LaAgSe₂O₈ in P1̄, no. 2, (0 1 0) slab, O termination above O and AgO, from the bulk band edges; HSE06; VBM depth below vacuum 8.02 eV
zinc-blende ZnTe, zinc-on-tellurium antisite (Zn(Te)); HSE06; ZPL (h⁺ capture at q = 0) 1.27 eV; reorganization energy for hole capture by the q = 0 defect 0.41 eV; average phonon energy for hole capture in charge state 0 17 meV; lower bound on the Huang–Rhys factor S for hole capture in charge state 0 24.3; classical barrier ΔE_b for non-radiative hole capture in the 0 charge state 0.44 eV; vertical emission energy for radiative hole capture by the 0 state 0.86 eV
Ag₂SrS₂ in P3̄m1, no. 164, (0001) slab, Ag termination above S; r2SCAN; specific surface energy 0.42 J/m^2
ZrOTe in P4/nmm, no. 129, vacant oxygen site (Va(O)), in the growth that favours it most; r²SCAN+rVV10 with HSE06 band edges (remark: further charges may be stable); E_form (E_F at midgap) 0.26 eV
Zn₂LaCa₂Ge₂ in R3̄m, no. 166; r²SCAN+rVV10; ΔH_f -0.60 eV per atom
K2NiF4-type calcium orthogermanate, germanium interstitial (Geᵢ), in the growth that favours it most; r²SCAN with HSE06 band edges; formation energy in the -2 charge state with the Fermi level at the valence band maximum 14.17 eV
yttrium oxyfluoride (YOF) in Pnma, no. 62, yttrium interstitial (Yᵢ); HSE06; trap level E_t − E_v (3+/2+) 4.18 eV; trap depth E_c − E_t (3+/2+) 2.48 eV; trap level E_t − E_v (2+/+) 4.56 eV; trap depth E_c − E_t (2+/+) 2.10 eV; trap level E_t − E_v (+/0) 5.70 eV; trap depth E_c − E_t (+/0) 0.96 eV
Na2MnP2O7 in P-1, (100) surface, ending in O over MnO, from the bulk band edges; r²SCAN+U; electron affinity (EA) 0.63 eV
RhSbAs in P2₁/c, no. 14; r²SCAN with HSE06 band edges; p-type pinning level above the valence band edge -0.71 eV; n-type Fermi-level limit below the conduction band edge -0.88 eV
AlGa₃Cu₄Se₈ in P1, no. 1; r2SCAN; distance to the convex hull 1 meV per atom; cohesive energy E_c 3.61 eV per atom; density 5.35 g/cm3
Er₃SmS₆ in P2₁/m, no. 11, (3 0 1̄) slab, S termination above 2 S, S and 2 S, from the bulk band edges; HSE06 (remark: 4f levels left out); VBM depth below vacuum 6.76 eV
PuCrO₃ in Pnma, no. 62, (1 0 0) slab, 2 O termination above Pu, from the bulk band edges; r2SCAN; VBM depth below vacuum 3.69 eV
sulvanite-type copper niobium sulfide; r2SCAN; cell volume per atom 20.6 Å3/atom; vs observed: volume 20.80 Å³/atom (294 K, diffraction)
indium bismuthide (InBi) in P4/nmm, no. 129, dilute Te solute; r²SCAN+rVV10 (remark: it replaces Bi); ΔH_sol at saturation 0.20 eV; solute relaxation volume 5.5 Å³ per solute atom
CuAsF₇ in Imma, no. 74; r2SCAN; calculated VBM–CBM gap 1.57 eV
ordered Ba₀.₈Ca₀.₂S in R3̄m, no. 166, (101̄4) slab, S termination above Ba, S and Ba; r²SCAN+rVV10; occupied surface-state level above the bulk VBM 1.05 eV; directionally averaged tensile surface stress -0.3 N/m
monoclinic ZrO2 in P21/c, Sc on Zr's site next to a vacancy of O; HSE06 (remark: shallow levels aren't counted); highest charge state in which the defect is stable 2 e; lowest charge at which the defect is stable -1 e
ordered Mg₀.₂₅Hg₀.₇₅Se in I4̄2m, no. 121, (1 0 1) slab, a half-occupied layer of Hg termination above Se and Hg; r²SCAN+rVV10; occupied surface-state level above the bulk VBM 0.39 eV; directionally averaged tensile surface stress 0.1 N/m
AuCaSb in P6₃/mmc, no. 194, (101̄1) slab, a half-occupied layer of Ca termination above Au; r2SCAN; specific surface energy 0.58 J/m^2
Al2GeO5 in Pnnm, O vacancy, site 4g at 0.07 0.14 0; r²SCAN with HSE06 band edges (remark: further charges may be stable; The perfect crystal gains by a distortion that a defect or a carrier set off in another calculation, so it is probably unstable at 0 K, and these numbers are for the undistorted form); luminescence band width at 300 K for capture of an electron by the defect with charge +1 0.81 eV
B2 GaCo; r2SCAN; magnetic moment 0.00 Bohr magnetons per atom
double perovskite MgLa₂GeO₆, vacant germanium site (Va(Ge)); r²SCAN with HSE06 band edges (remark: further charges may be stable); trap level E_t − E_v (0/2-) 1.58 eV; trap depth E_c − E_t (0/2-) 4.41 eV; trap level E_t − E_v (2-/3-) 1.66 eV; trap depth E_c − E_t (2-/3-) 4.34 eV; trap level E_t − E_v (3-/4-) 1.80 eV; trap depth E_c − E_t (3-/4-) 4.20 eV
RuMg₂LiH₇ in P6₃/mmc, no. 194, lithium interstitial (Liᵢ); r²SCAN with HSE06 band edges; trap level E_t − E_v (+/0) 4.19 eV; trap depth E_c − E_t (+/0) 0.35 eV
BiSrO₂Br in Cmcm, no. 63, bismuth-site thulium (Tm(Bi)); r²SCAN with HSE06 band edges; unpaired electron count excluding 4f shells at charge +1 1; unpaired electron count excluding 4f shells at charge 0 0.00
Pb₀.₆₃₆Sn₀.₃₆₄S in Fm3̄m, no. 225, random alloy; r²SCAN+rVV10; mean separation between nearest-neighbor lead and sulfur atoms 2.97 Å; mean separation between nearest-neighbor tin and sulfur atoms 2.94 Å
zirconium trisulfide (ZrS₃) in P2₁/m, no. 11, sulfur-site chlorine (Cl(S)), site 2e at 0.74 0.25 0.45; HSE06; trap level E_t − E_v (+/0) 1.86 eV; trap depth E_c − E_t (+/0) 0.12 eV
famatinite Cu₃SbS₄ in I4̄2m, no. 121, (1 1 0) slab, a half-occupied layer of S termination above 2 Cu; r2SCAN; work function 5.76 eV
olivine-type Ca₂SiSe₄, selenium-site bromine (Br(Se)), site 4c at 0.41 0.25 0.25; r²SCAN+rVV10 with HSE06 band edges; ZPL (h⁺ capture at q = 0) 2.26 eV; reorganization energy for hole capture by the q = 0 defect 0.85 eV; average phonon energy for hole capture in charge state 0 21 meV; lower bound on the Huang–Rhys factor S for hole capture in charge state 0 41.5; classical barrier ΔE_b for non-radiative hole capture in the 0 charge state 0.58 eV; vertical emission energy for radiative hole capture by the 0 state 1.41 eV
L12 CrPt3 in Pm-3m, (111) surface, ending in CrPt3 over CrPt3; r2SCAN; work function 5.23 eV
Cu2MgSiSe4 in Pmn21, Cu on Mg's site; r²SCAN with HSE06 band edges; trap level E_t − E_v (0/-) 0.12 eV; trap depth E_c − E_t (0/-) 1.98 eV
hexagonal germanium dioxide, vacant germanium site (Va(Ge)); HSE06 (remark: v_Ge(-4) may not be converged; v_Ge can rearrange into a lower defect); spin magnetic moment in the -4 charge state 0 μB
IrSn₃S₈ in C2/m, no. 12; r²SCAN+rVV10; layer exfoliation energy 21.1 meV/Å²; exfoliation energy 82 meV per atom; exfoliation energy for a more favorable stacking order 22.1 meV/Å²; monolayer DOS at E_F 0.54 per eV per atom